Calculated properties

Ag1 Au1 Ca4 O6 [Cmcm], at p = 20 GPa by DFT (PBEsol) => mean atomic volume 11.6 A^3/atom
B1 Sn3 Zr5 [P63/mcm], uniaxial [1-100] strain of -0.5% by r2SCAN meta-GGA => mean atomic volume 20.5 A^3/atom
Al2 As5 In4 P1 [P3m1] by DFT (PBEsol) => mean atomic volume 25.9 A^3/atom
Ba2 Cu1 Ga4 Ir1 [Amm2] by DFT (PBEsol) => mean atomic volume 22.5 A^3/atom
Cd1 Hg6 Pb1 Se8 [Pm] by revTPSS => mean atomic volume 31.0 A^3/atom
Co3 Hf8 Ni1 [P4/mmm], (001)-plane biaxial strain: +0.75% by DFT (PBEsol) => mean atomic volume 17.1 A^3/atom
Cr2B [I4/mcm], -1% biaxial strain in the (001) plane by r2SCAN+rVV10 => mean atomic volume 9.1 A^3/atom [lab value: unstrained Cr2B (I4/mcm): volume 9.67 Å³/atom (diffraction)]
Cd3 Mg1 S3 Se2 Zn1 [Cm], Cm ordering, 37% unlike pairs by SevenNet-0 (machine-learned potential) => mean atomic volume 25.7 A^3/atom
Mn4 Ni1 [I4/m] by SevenNet-l3i5 (machine-learned potential) => mean atomic volume 11.0 A^3/atom
rhombohedral NiLa2MnO6 [R-3] by HSE06 hybrid DFT => mean atomic volume 11.5 A^3/atom
infinite-layer SrCuO2 [P4/mmm], -3.6% biaxial strain in the (100) plane by DFT-LDA => mean atomic volume 12.0 A^3/atom
Ca1 Na1 P1 [F-43m] by PET-MAD-S 1.6 (machine-learned potential) => mean atomic volume 25.7 A^3/atom